magnesium oxide / r2SCANh / ΔHf -3.0 eV per atom; vs experimental value: formation enthalpy -601.6 kJ/mol (298 K, microcrystal)
full-Heusler Ni2TiSn / BLYP / net magnetization 0.0 Bohr magnetons per atom
Bi2O2Se in I4/mmm / DFT-LDA / a 3.842 Å / unit-cell parameter c 12.030 Å; vs experimental value: a = 3.886, c = 12.207 Å (high-resolution X-ray diffraction)
celestine (strontium sulfate) / SCAN / elastic stiffness c33 137 GPa / elastic stiffness c44 23.4 GPa / elastic stiffness c66 13.8 GPa
chalcopyrite AgAlSe2 in I-42d / r2SCANh / atomic volume 25 Å^3/atom; vs experimental value: volume 23.83 Å³/atom (diffraction)
Mg3Al2Si3O12 in Ia-3d / DFT-LDA / atomic volume 9 Å^3/atom; vs experimental value: volume 9.36 Å³/atom (30 K, diffraction)
spinel iron chromium sulfide / RPBE / a 10.035 Å; vs experimental value: a = 9.966 Å (daubreeite, spinel type, 298 K, X-ray diffraction)
YCo3B2 in P6/mmm / PBE+D3 / longitudinal elastic wave velocity 7.30 km s⁻¹ / shear wave velocity 4.23 km s⁻¹ / Debye characteristic temperature 635 K; vs experimental value: Debye temperature 573 K (calorimetric, specific heat)
orthorhombic chromium(III) oxychloride in Pmmn / r2SCAN+D4, Reuss's bound, as under hydrostatic pressure / bulk modulus B 28 GPa; vs experimental value: bulk modulus 29 GPa (orthorhombic FeOCl-type layered ambient phase, single crystal, single-crystal x-ray diffraction in diamond anvil cell)
cubic Sc2O3 in Ia-3 / HSEsol / atomic volume 12 Å^3/atom; vs experimental value: volume 11.80 Å³/atom (diffraction)
monoclinic tin selenohypodiphosphate in P21/c / PBE0 / ΔHf -0.3 eV per atom
ferroelectric tin thiohypodiphosphate / PBE0 (remark: it relaxed far from the starting structure) / a 6.599 Å / unit-cell parameter b 7.694 Å / unit-cell parameter c 12.071 Å / beta 124.16 deg; vs experimental value: a = 6.529, b = 7.485, c = 11.317 Å (on the paper's own axes)
aluminum antimonide / PBE0 (remark: of the electrons alone, at long wavelengths) / index of refraction 3.12 / n_max − n_min 0.000; vs experimental value: refractive index 3.18
spinel-type potassium tetracyanozincate / vdW-DF3-opt2 / elastic stiffness c33 27.0 GPa / elastic stiffness c44 2.9 GPa / elastic stiffness c66 2.9 GPa
C40 TaSi2 in P6422 / PET-OMATPES (a learned potential that was trained on r2SCAN), at its own relaxed structure and not DFT's / ΔHf -0.5 eV per atom; vs experimental value: formation enthalpy -27.9 kcal/mol (298 K)
SrCd2Sb2 in P-3m1 / DFT (PBE) / a 4.792 Å / unit-cell parameter c 7.894 Å; vs experimental value: a = 4.709, c = 7.822 Å (diffraction)